| compound | symmetry | case | theory | remark | result | experiment |
|---|---|---|---|---|---|---|
| VNb₂HfC₄ | #160 | ε_biax = +1% in the (0001) plane | rev-vdW-DF2 | - | volume per atom 11.1 Å³/atom | - |
| V₂Ti₂HfN₅ | #166 | -1.6% [0001] uniaxial strain | r2SCAN | - | mean ε_trans 0.502 % | - |
| hexagonal BN | - | +2% [11̄00] uniaxial strain | GFN1-xTB (tight binding) | without LO-TO splitting | ω_max(Γ) 1227 1/cm | unstrained BN (hexagonal, AA' stacking, P63/mmc): highest zone-centre phonon = 1367 cm⁻¹ (infrared spectroscopy) |
| Re2MoO9 | Cmmm | - | LDA | doubtful: it includes the strain energy of another functional's geometry | formation enthalpy -2.02 eV/atom | - |
| CoO | #160 | ε_biax = -3% in the (0001) plane | PBE+U | - | computed energy band gap 0.86 eV | - |
| ordered Ta₀.₅Nb₀.₅O₂ | #65 | - | r²SCAN+rVV10 | - | density of states within about 0.2 eV of the Fermi energy 0.435 states/eV per atom | - |
| Nb₂TaK₃O₉ | #8 | - | MACE-MPA-0 (machine-learned potential) | - | volume per atom 13.5 Å³/atom | - |
| Ti₂ScKO₆ | #121 | - | PBE | - | computed minimum direct energy gap 2.038 eV | - |
| γ-Si₃N₄ | #227 | - | PBE | - | relative energy vs. the P31c polymorph 147.0 meV per atom | - |
| LiAuS2 | P-1 | P-1 order with 64% unlike pairs | SevenNet-l3i5 (machine-learned potential) | - | modulus of rigidity (Hill average) 6.68 GPa; isotropic Young's modulus in the Voigt–Reuss–Hill (VRH) scheme 17.61 GPa; largest normal-mode wavenumber at the simulation cell's Brillouin-zone center 411.8 1/cm; total energy with respect to the C2/c-ordered phase -0.922 meV per atom | - |
| Zn₃BeTe₄ | #8 | ordered, space group Cm, 42% unlike pairs | HSE06@PBE | - | computed energy band gap 2.42 eV | - |
| WO3 | Pm-3m | - | WC | - | computed energy band gap 0.60 eV | WO3 (P21/c): band gap = 2.7 eV |
| VTiGe2 | P-6m2 | - | LDA | - | density of states within about 0.2 eV of the Fermi energy 0.654 states/eV per atom; average electron speed at the Fermi level 3.989 10⁵ m/s | - |
| anti-CdI2-type Ti₂O | #164 | ε_biax = -3% in the (0001) plane | PBE | - | volume per atom 11.8 Å³/atom | - |
| Ni₃CoB₂ | #42 | +1.5% [001] uniaxial strain | PET-OMat-S (machine-learned potential) | - | volume per atom 8.7 Å³/atom | - |
| HgLi₂I₄ | #82 | - | MS2 | - | conduction-band effective mass 0.51 m₀ | - |
| YLaTe₃ | #156 | - | LDA | - | formation enthalpy -1.36 eV/atom | - |
| ZrSi3O8 | C2 | - | optB88-vdW | - | formation enthalpy -3.09 eV/atom | - |
| Cu₈O₂SeS | #216 | ε_biax = -2% in the (001) plane | PBEsol | - | conduction-band effective mass 0.19 m₀ | - |
| Hg₄P | #166 | - | PBE | - | volume per atom 24.0 Å³/atom | - |
| ReW₂ | #69 | ε_biax = +2% in the (001) plane | EAM (force field) | - | volume per atom 15.2 Å³/atom | - |
| Re₂EuSiC | #63 | - | PBE+U | - | formation enthalpy -0.21 eV/atom | - |
| ScSbSe₂Te | - | two-dimensional crystal, +2% in-plane biaxial strain | RPBE | - | energy relative to the unstrained structure 5.720 meV per atom; average in-plane stress (tensile positive) 1.590 N/m | - |
| Zn₃Hg₂CdSe₆ | #8 | - | Stillinger-Weber (force field) | - | volume per atom 25.2 Å³/atom | - |